Simulation summary

Compound, Space group, System, Functional, Remark, Calculated band-gap energy [eV], experiment
bulk Janus 3R-MoSSe, -, +3% axial strain in the [11-20] direction, GFN1-xTB (tight binding), -, 0.90, "MoSSe (P3m1): band gap = 1.96 eV (film, 1 layer, 13 K, scanning tunnelling spectroscopy)"
ZnTe, R3m, -, r2SCAN+D3(BJ), -, 1.92, "ZnTe (sphalerite, F-43m): band gap = 2.25 eV (at Γ)"
Sn4SSeTe2, Pm, "+1.6% (001) biaxial strain, out-of-plane dimension fixed", HSE06 hybrid DFT, -, 0.97, -
Pb2AlBiO6, Fm-3m, 6 GPa, DFT (PBEsol), -, 0.31, -
MgZn3Sn2Si2N8, C2, +2.4% axial strain in the [100] direction, DFT (PBE), -, 1.33, -
Ti2Si3C5, P3m1, "+2.4% strain along the [1-100] axis, no transverse cell relaxation", HSE03, -, 1.49, -
Ti3Pb, P63/mmc, -, optB88-vdW, -, 0.00, -
NiInCu, I4mm, 3 GPa, vdW-DF-C09, -, 0.00, -
Mn, Fm-3m, 4 GPa, AM05, doubtful, 0.00, "Mn (phase not stated) at ambient pressure: band gap = 0 eV (a metal, no gap)"
2H delafossite CuInO2, -, -, GW (G0W0 from PBE), -, 1.53, -
calcite-type GaBO3, R-3c, under biaxial strain of +1.2% in the (0001) plane, DFT-LDA, -, 3.85, -
Ag2ZnSnS4, I-42m, under biaxial strain of +2.4% in the (100) plane, HSE06@PBE, -, 1.17, -
Al2TaNbN4O2, P1, +1% biaxial strain in the (001) plane, HSE06@PBE, -, 4.25, -
TaNbC2, Imm2, -, MS2, -, 0.00, -
Sc2In3GaN6, Cm, under biaxial strain of -1.2% in the (001) plane, DFT (PBEsol), -, 1.21, -
SrCaHf2O6, P4/mmm, 3 GPa, GW (G0W0 from PBE), -, 5.46, -
CsCl-type CsBr, -, -, PBE0, -, 6.18, band gap = 7.3 eV
MgO, P42/mnm, -, r2SCAN meta-GGA, -, 4.16, MgO (Fm-3m): band gap = 7.8 eV (direct)
beta-H2NiO2, -, 0.5 GPa, B3LYP, -, 4.58, "H2NiO2 (P-3m1): optical gap = 3.7 eV (approximate, p-type, discharged electrode material, optical absorption)"
wurtzite GaAs, P63mc, -, HSE06 hybrid DFT, -, 1.13, "GaAs (zincblende, F-43m): band gap = 1.43 eV"
MgZnO2, P3m1, at 10 GPa, HSE06@PBE, -, 3.84, "MgZnO2 (alloy, P63mc): band gap = 4.5 eV (film)"
InGaAl2N4, Cm, -, r2SCAN+rVV10, -, 2.14, -
LiSbO3, R-3, in the LiBiO3 lattice, HSE06@PBE, -, 3.85, -
Ba3MgSi8, Cmmm, -, DFT (PBEsol), -, 0.00, -
Nb3WPt4Si4, Pm, -, rSCAN, -, 0.00, -
LaYRu4Sb4, C2/m, +1.5% axial strain in the [001] direction, DFT (PBE), -, 0.00, -
Ba2AlTaO6, P4/mmm, under biaxial strain of -2% in the (100) plane, DFT (PBEsol), -, 0.84, -
Na2TaNbO6, R-3, -, HSE06@PBE, -, 4.14, -
cubic perovskite CsPbBr3, -, +1.8% shear deformation between [110] and [001], DFT (PBEsol), -, 1.39, -
Si2CN4, Aea2, under biaxial strain of +1.2% in the (001) plane, SCAN, -, 4.89, -
Zn6S5Se, P3m1, "+1.5% biaxial strain in the (0001) plane, other dimensions held", HSE06@PBE, -, 2.65, -
Al4Sb3P, P-43m, +2% axial strain in the [111] direction, GW (G0W0 from PBE), -, 1.31, -